As measured, Be4B (P4/nmm) has a volume of 8.00 Å³/atom (diffraction).
Q: What does r²SCAN, at 300 K with vibrations give for Be4B (space group P4/nmm)?
A: The atomic volume is 8.0 Å^3/atom.

Experiment gives Tl2Te3 (Cc) a volume of 32.91 Å³/atom (diffraction).
Q: What does r²SCANh give for Tl2Te3 (space group Cc)?
A: The atomic volume is 36.8 Å^3/atom.

Task: estimate the vdW-DF2 result for Nb2SnC MAX phase (space group P63/mmc).
Answer: atomic volume 17.2 Å^3/atom

When TlAgSe2 (P-31m) is measured, the volume is 28.01 Å³/atom (diffraction).
Task: estimate the BLYP result for TlAgSe2 (space group P-31m).
Answer: atomic volume 36.1 Å^3/atom

Q: What does vdW-DF2 give for Heusler Ru2VSi?
A: The atomic volume is 13.9 Å^3/atom.

When KLuW2O8 (C2/c) is measured, the volume is 12.78 Å³/atom (293 K, diffraction).
Task: estimate the HSEsol result for α-KLuW2O8.
Answer: atomic volume 12.6 Å^3/atom

Q: What does rev-vdW-DF2 give for Sc5Ga3 (space group P63/mcm)?
A: The atomic volume is 20.7 Å^3/atom.

As measured, CuMnO2 (C2/m) has a volume of 11.38 Å³/atom (diffraction).
Q: What does r²SCAN+U, at 300 K with vibrations give for CuMnO2 (space group C2/m)?
A: The atomic volume is 11.7 Å^3/atom.

In experiments on Na2WO4 (Fd-3m), the volume is 13.59 Å³/atom (298 K, diffraction).
Task: estimate the SCAN result for Na2WO4 (space group Fd-3m).
Answer: atomic volume 13.1 Å^3/atom

In the lab, CoSi2 (Fm-3m) shows a volume of 12.87 Å³/atom (diffraction).
Q: What does rev-vdW-DF2 give for fluorite-type CoSi2?
A: The atomic volume is 12.7 Å^3/atom.

In experiments on HgIn2Se4 (I-4), the volume is 28.00 Å³/atom (diffraction).
Task: estimate the r²SCAN+rVV10 result for defect chalcopyrite HgIn2Se4.
Answer: atomic volume 28.6 Å^3/atom

Experiment gives PbBi2S4 (Pnma) a volume of 25.19 Å³/atom (diffraction).
Q: What does B3LYP give for galenobismutite (PbBi2S4) (remark: it relaxed far from the starting structure)?
A: The atomic volume is 28.7 Å^3/atom.

As measured, Na2Ti3O7 (P21/m) has a volume of 12.16 Å³/atom (diffraction).
Task: estimate the LAK result for Na2Ti3O7 (space group P21/m).
Answer: atomic volume 12.2 Å^3/atom

Experimentally, Fe3Ga (Pm-3m) has a volume of 12.45 Å³/atom (diffraction).
Q: What does PBE give for D03 Fe3Ga?
A: The atomic volume is 11.9 Å^3/atom.

In the lab, USi3 (Pm-3m) shows a volume of 16.36 Å³/atom (diffraction).
Task: estimate the r²SCAN+rVV10 result for USi3 (space group Pm-3m).
Answer: atomic volume 16.2 Å^3/atom

In the lab, Co3S4 (Fd-3m) shows a volume of 14.84 Å³/atom (diffraction).
Q: What does vdW-DF-cx give for Co3S4 (space group Fd-3m)?
A: The atomic volume is 13.9 Å^3/atom.

Q: What does r2SCAN give for BaCuSF (space group P4/nmm)?
A: The atomic volume is 19.2 Å^3/atom.

Task: estimate the r²SCAN0 result for chalcopyrite LiInTe2 (space group I-42d).
Answer: atomic volume 32.9 Å^3/atom

When TiB (Pnma) is measured, the volume is 10.67 Å³/atom (diffraction).
Task: estimate the MACE-MPA-0 (a learned potential that was trained on PBE), at its own relaxed structure and not DFT's result for FeB-type TiB.
Answer: atomic volume 10.5 Å^3/atom

Measurements on Tl2CeP2S7 (P21/c) find a volume of 25.06 Å³/atom (175 K, diffraction).
Q: What does SCAN give for Tl2CeP2S7 (space group P21/c)?
A: The atomic volume is 26.0 Å^3/atom.

Task: estimate the LAK result for OsGe2 (space group C2/m).
Answer: atomic volume 16.1 Å^3/atom

Experimentally, FeWO4 (P2/c) has a volume of 11.26 Å³/atom (diffraction).
Q: What does HSE06+D3 give for ferberite (FeWO4) (remark: D3 may have made this false)?
A: The atomic volume is 11.0 Å^3/atom.

Measurements on Sr3Cu2Sc2O5S2 (I4/mmm) find a volume of 15.42 Å³/atom (diffraction).
Task: estimate the HSEsol result for Sr3Cu2Sc2O5S2 (space group I4/mmm).
Answer: atomic volume 14.9 Å^3/atom

Experimentally, Ir (Fm-3m) has a volume of 14.15 Å³/atom (diffraction).
Q: What does vdW-DF-cx give for face-centered cubic Ir?
A: The atomic volume is 14.1 Å^3/atom.